DFT-r2SCAN gives Nb$_{4}$Pt (Fmmm) a mean atomic volume of 17.4 A^3/atom.

DFT-PBEsol gives CdZn3Se4 (R3m) (+2.4% biaxial strain in the (11-20) plane) a mean atomic volume of 24.4 A^3/atom.

HSE06+D3(BJ) gives ordered MgVI$_{0.5}$Br$_{3.5}$ (Cm) (remark: not the ground state) a mean atomic volume of 25.9 A^3/atom.

r²SCAN+D3(BJ) gives LaAuZn$_{2}$Al (Imm2) a mean atomic volume of 19.9 A^3/atom.

r²SCAN+SOC gives ordered Sn$_{0.5}$Ge$_{0.5}$ (P-6m2) (+1.5% [0001] uniaxial strain) a mean atomic volume of 29.1 A^3/atom.

DFT-PBEsol predicts that La$_{2}$Ag$_{2}$O$_{5}$ (C2/m) has a mean atomic volume of 14.8 A^3/atom.

r²SCAN+SOC predicts that Sc$_{4}$As$_{3}$S (Cmmm) has a mean atomic volume of 19.8 A^3/atom.

HSE12 gives CsNaTeBr4Cl2 (C2) a mean atomic volume of 40.5 A^3/atom.

DFT-r2SCAN predicts that aluminum monophosphide (P4$_{2}$/mnm) has a mean atomic volume of 21.5 A^3/atom.

MS1 gives Hf$_{2}$CSb (R-3m) a mean atomic volume of 17.3 A^3/atom.

DFT-r2SCAN predicts that ordered LaZnGe$_{0.5}$Sn$_{0.5}$ (P-6m2) has a mean atomic volume of 24.8 A^3/atom.

As measured, unstrained CuSnF6 (P-1) has a volume of 13.44 Å³/atom (diffraction). DFT-r2SCAN predicts that CuSnF$_{6}$ (P-1) (-1.5% [010] uniaxial strain) has a mean atomic volume of 13.0 A^3/atom.

DFT-r2SCAN predicts that ordered MgSn$_{0.5}$Ge$_{0.5}$As$_{1.5}$P$_{0.5}$ (P1) has a mean atomic volume of 25.5 A^3/atom.

MACE-MPA-0 (machine-learned potential) gives Mg2Hg2S2SeTe (Cm) a mean atomic volume of 28.7 A^3/atom.

DFT-r2SCAN gives HfTi$_{2}$Mg (P4/mmm) a mean atomic volume of 19.2 A^3/atom.

DFT-r2SCAN gives LaTi$_{2}$Si$_{2}$N (I4/mmm) a mean atomic volume of 17.6 A^3/atom.

DFT-PBEsol gives K$_{6}$OTe$_{2}$ (P-3m1) a mean atomic volume of 31.9 A^3/atom.

DFT-PBEsol predicts that La$_{2}$Ag$_{4}$ZnIn$_{3}$ (Amm2) has a mean atomic volume of 22.9 A^3/atom.

Experiment gives unstrained ZnS (P63mc) a volume of 19.81 Å³/atom (diffraction). Stillinger-Weber (force field) predicts that hexagonal zinc(II) sulfide (+1% (10-10) biaxial strain) has a mean atomic volume of 19.9 A^3/atom.

DFT-HSE06 gives Cu$_{2}$CdPbS$_{2}$Te$_{2}$ (Fmm2) (P = 2 GPa) a mean atomic volume of 25.5 A^3/atom.

PET-OMat-S (machine-learned potential) predicts that HgZnCdSe$_{3}$ (Cc) (+1% [010] uniaxial strain) has a mean atomic volume of 28.0 A^3/atom.

In the lab, MnFe2Si (Fm-3m) shows a volume of 10.92 Å³/atom (diffraction). DFT-PBEsol predicts that L21 MnFe$_{2}$Si has a mean atomic volume of 10.5 A^3/atom.

DFT-r2SCAN gives Ni$_{2}$CuAl$_{2}$ (P3m1) a mean atomic volume of 13.0 A^3/atom.

DFT (LDA) predicts that Ag2Sb (Fm-3m) has a mean atomic volume of 21.6 A^3/atom.

In the lab, GaAs (F-43m) shows a volume of 22.59 Å³/atom (diffraction). TPSSh predicts that 2H-gallium monoarsenide has a mean atomic volume of 22.9 A^3/atom.

DFT-r2SCAN gives CrNi$_{2}$ (Cmcm) a mean atomic volume of 10.6 A^3/atom.

PET-MAD-S 1.6 (machine-learned potential) gives ordered HgSe$_{0.75}$Te$_{0.25}$ (R3m) (-2.4% (11-20) biaxial strain) a mean atomic volume of 30.4 A^3/atom.

DFT-PBEsol gives BaLaSc2O6 (Fm-3m) a mean atomic volume of 13.6 A^3/atom.

PET-OMat-S (machine-learned potential) predicts that Na$_{2}$Ga$_{2}$OSe$_{3}$ (C2) (+0.5% [010] uniaxial strain) has a mean atomic volume of 23.3 A^3/atom.

DFT (LDA) predicts that Sc2Se3 (R-3m) has a mean atomic volume of 22.5 A^3/atom.

When unstrained FeO2 (P1) is measured, the volume is 14.21 Å³/atom (diffraction). MACE-MPA-0+D3(BJ) (machine-learned potential) gives FeO2 (P42nm) (+1.6% uniaxial strain along [100]) a mean atomic volume of 10.4 A^3/atom.

PET-OMat-S (machine-learned potential) predicts that V$_{3}$CuN (Pm-3m) has a mean atomic volume of 11.8 A^3/atom.